Cu2O(SO4) (C2/m): calculated and measured properties

Volume
- calculated, r2SCAN+D3: 11.71 Å³/atom
- calculated, rev-vdW-DF2: 12.09 Å³/atom
- calculated, DFT (PBEsol): 11.93 Å³/atom
- calculated, rVV10: 12.3 Å³/atom
- calculated, RPBE: 13.37 Å³/atom
- calculated, DFT (PBE): 12.63 Å³/atom
- calculated, r2SCANh: 11.85 Å³/atom
- calculated, PBE0: 12.18 Å³/atom
- calculated, hybrid DFT (HSE06): 12.2 Å³/atom
- calculated, vdW-DF3-opt2: 12 Å³/atom
- calculated, DFT-LDA: 11.3 Å³/atom
- calculated, SCAN: 11.79 Å³/atom
- calculated, revTPSS: 12.18 Å³/atom
- calculated, DFT (r2SCAN): 11.91 Å³/atom
- expt.: 11.94 Å³/atom (diffraction)

Formation energy
- calculated, hybrid DFT (HSE06): -1.089 eV/atom
- calculated, revPBE: -0.772 eV/atom
- calculated, PET-OMATPES (a learned potential that was trained on r2SCAN), at its own relaxed structure and not DFT's: -1.084 eV/atom
- calculated, r2SCAN+D4: -1.112 eV/atom
- calculated, DFT-LDA: -1.184 eV/atom
- calculated, LAK: -1.21 eV/atom
- calculated, r2SCAN0: -1.265 eV/atom
- calculated, DFT (PBE): -0.898 eV/atom
- calculated, DFT (r2SCAN): -1.09 eV/atom
- calculated, HSE06+D3: -1.06 eV/atom
- calculated, DFT (PBEsol): -1.002 eV/atom
- calculated, PBE0: -1.095 eV/atom
- calculated, MACE-MPA-0 (machine-learned potential): -1.09 eV/atom
- calculated, B3LYP: -1.076 eV/atom
- expt.: -917 kJ/mol, or -1.188 eV/atom (formation enthalpy, powder, 298.15 K, HCl solution calorimetry)
- expt.: -927.6 kJ/mol, or -1.202 eV/atom (formation enthalpy, 298 K)
- expt.: -223.8 kcal/mol, or -1.213 eV/atom (formation enthalpy, single crystal, 298 K)

Density
- calculated, r2SCAN+U: 4.16 g/cm³
- calculated, DFT (PBE): 3.905 g/cm³
- calculated, DFT (r2SCAN): 4.17 g/cm³
- calculated, r2SCAN+rVV10: 4.25 g/cm³
- calculated, r2SCAN+D4: 4.23 g/cm³
- expt.: 4.17 g/cm³ (dolerophanite, measured specific gravity)